First-principles data

Crystal  Space group  System  Functional  Remark  Result  measured
CuPt-ordered InAlP2  R3m  -  PET-OMat-S+D3(BJ) (machine-learned potential)  without LO-TO splitting  highest phonon wavenumber at q = 0 (without LO–TO splitting) 424 1/cm  -
hexagonal zirconium platinum silicide ZrPt$_3$Si$_2$  P6/mmm, no. 191  -  DFT (PBEsol)  without LO-TO splitting  highest phonon wavenumber at q = 0 (without LO–TO splitting) 426 1/cm  -
rhombohedral Cd$_4$ZnS$_3$Te$_2$  R3m, no. 160  -  HISS+SOC  -  calculated E$_g$ 0.64 eV  -
Cd3IrAu2  P4/mmm  on the lattice of Mg3IrAu2  DFT (PBEsol)  -  bulk resistivity × MFP, c direction 15.34 10⁻¹⁶ Ω m²  -
tetragonal intermetallic ZnAl$_3$  I4/mmm, no. 139  -  SevenNet-0 (machine-learned potential)  -  formation energy 0.02 eV atom⁻¹  -
C49 HfGe$_2$  -  +2% strain along [001], no Poisson relaxation  HSE03+SOC  -  near-Fermi-level density of states (DOS, window half-width ≈ 0.2 eV) 0.273 states/eV per atom  -
trigonal intermetallic Pt$_2$CuAl$_2$  P3m1, no. 156  -  DFT (PBEsol)  -  softest optical mode frequency at q = 0 (negative if unstable) 104.8 1/cm; ρ$_{ph}$(300 K) in the ab plane 11.81 μΩ-cm; phonon-limited electrical resistivity ρ$_c$ at 300 K 31.34 μΩ-cm; electron-phonon coupling strength λ 0.529; conduction-electron mean free path at 300 K 7.192 nm  -
hexagonal Ti$_6$GeSi$_2$  P$\bar{6}$2m, no. 189  -  TM  -  near-Fermi-level density of states (DOS, window half-width ≈ 0.2 eV) 0.591 states/eV per atom  -
La10CuAu  I4/mmm  -  DFT (PBEsol)  -  volume per atom 30.5 A^3/atom  -
cubic intermetallic MgYCo$_4$  F$\bar{4}$3m, no. 216  -  BEEF-vdW  -  near-Fermi-level density of states (DOS, window half-width ≈ 0.2 eV) 1.246 states/eV per atom; spin polarization near the Fermi level -77.91 %; largest local spin magnetic moment μ$_{spin}$ 1.355 μB  ordered moment 1 μB (for Co, spontaneous magnetization per Co atom)
trigonal Zr$_2$SnS$_2$Se$_4$  P3m1, no. 156  +2.4% strain along [11$\bar{2}$0], no Poisson relaxation  HSE06+D3(BJ)  -  calculated lowest direct bandgap 1.540 eV; strain energy E$_s$ 5.184 meV atom⁻¹; tension-positive uniaxial stress 2.985 GPa  -
rhombohedral Pb$_4$HgSTe$_4$  R3m, no. 160  -  DFT-LDA  -  volume per atom 29.3 A^3/atom  -
Ac4AsPH4Br2  C2/m  -  TM  doubtful  hole effective mass (harmonic mean over directions) 0.441 mₑ  -
Co2HfGe2  I4/mmm  -  PBEsol+DMFT  -  highest long-lived on-site d-electron moment in the paramagnetic (PM) phase 0.189 μB; largest instantaneous d-shell magnetic moment 1.385 μB; mass enhancement factor 1.326  -
cubic rubidium potassium zinc fluoride RbKZn$_2$F$_6$  Fm$\bar{3}$m, no. 225  -  PET-MAD-S 1.6 (machine-learned potential)  -  average κ$_L$ at 300 K 2.792 W m-1 K-1; directionally averaged lattice thermal conductivity at 300 K without isotope scattering 2.800 W m-1 K-1  -
tetragonal silver indium telluride AgInTe$_2$  I$\bar{4}$2d, no. 122  -  GW (G0W0@r2SCAN)  -  calculated E$_g$ 0.90 eV  band gap 1.04 eV
monoclinic intermetallic CoSn  P2$_1$/m, no. 11  constrained to the AuSn lattice  DFT (PBEsol)  -  softest optical mode frequency at q = 0 (negative if unstable) 38.85 1/cm  -
tetragonal CuInGeS$_4$  I$\bar{4}$, no. 82  constrained to the CuInSiS$_4$ lattice  revTPSS  -  calculated lowest direct bandgap 1.455 eV  -
cubic lithium copper telluride LiCuTe  F$\bar{4}$3m, no. 216  -  DD-r2SCANH  -  calculated E$_g$ 2.15 eV  -
ZnGa3  I4/mmm  -  DFT (PBEsol)  -  basal-plane ρλ 5.668 10⁻¹⁶ Ω m²; bulk resistivity × MFP, c direction 6.417 10⁻¹⁶ Ω m²  -
orthorhombic manganese iron boride Mn$_2$FeB$_2$  Cmmm, no. 65  -  optB88-vdW  doubtful: it includes the strain energy of another functional's geometry  formation energy -0.31 eV atom⁻¹  -
InGaAl2P4  P-42m  +1.6% uniaxial strain along [001]  PET-OMAD-S (machine-learned potential)  without LO-TO splitting  highest phonon wavenumber at q = 0 (without LO–TO splitting) 412 1/cm  -
tetragonal ZrNbRe2  No. 123  [100]–[001] shear strain: +2.25%  TPSS  -  near-Fermi-level density of states (DOS, window half-width ≈ 0.2 eV) 0.600 states/eV per atom; Fermi-surface average of v$_F$ 5.338 10⁵ m/s  -
triclinic CsTaOBrCl$_3$  P1, no. 1  -  r2SCAN meta-GGA  doubtful  hole effective mass (harmonic mean over directions) 2.101 mₑ  -
trigonal cadmium mercury zinc sulfide Cd$_3$Hg$_2$Zn$_3$S$_8$  P3m1, no. 156  (0001) in-plane biaxial strain of -3%, no out-of-plane cell relaxation  HSE06 hybrid DFT  -  calculated lowest direct bandgap 1.630 eV; strain energy E$_s$ 19.37 meV atom⁻¹; average in-plane stress (tensile positive) -4.666 GPa  -
trigonal intermetallic TiTaHfRu$_3$  P3m1, no. 156  -  DFT (PBEsol)  -  electrical resistivity at 300 K 21.5 μΩ-cm  -
trigonal barium calcium magnesium antimonide BaCa$_2$Mg$_6$Sb$_6$  P$\bar{3}$1m, no. 162  -  PET-OMat-S (machine-learned potential)  -  volume per atom 30.4 A^3/atom  -
trigonal Li$_3$PO$_4$  P$\bar{3}$m1, no. 164  -  r2SCAN+D3(BJ)  without LO-TO splitting  highest phonon wavenumber at q = 0 (without LO–TO splitting) 1053 1/cm  Li3PO4 (Pnma): highest zone-centre phonon 1153 cm⁻¹ (powder, infrared absorption)
rhombohedral Pb$_2$Zn$_2$SSe$_3$  R3m, no. 160  -  r2SCAN meta-GGA  -  density 5.923 g cm⁻³; mean distance to the closest neighbouring atom 2.583 Å; cell parameter a 4.020 Å; c lattice constant 48.93 Å; mean distance d$_{avg}$ of the 4 nearest atoms from the Pb site 2.954 Å  -
hexagonal intermetallic NiCu$_2$Sn$_2$  P$\bar{6}$m2, no. 187  -  MS-PBEl  -  calculated E$_g$ 0.00 eV  -
tetragonal intermetallic ZrHf$_2$Mo  P4/mmm, no. 123  constrained to the ZrTi$_2$Mo lattice  optB88-vdW  -  near-Fermi-level density of states (DOS, window half-width ≈ 0.2 eV) 1.360 states/eV per atom; Fermi-surface average of v$_F$ 4.090 10⁵ m/s  -
orthorhombic SiSn  Pmma, no. 51  (001) in-plane biaxial strain of +3.6%, no out-of-plane cell relaxation  HSE06 hybrid DFT  -  strain energy E$_s$ 30.94 meV atom⁻¹; average in-plane stress (tensile positive) 4.682 GPa  -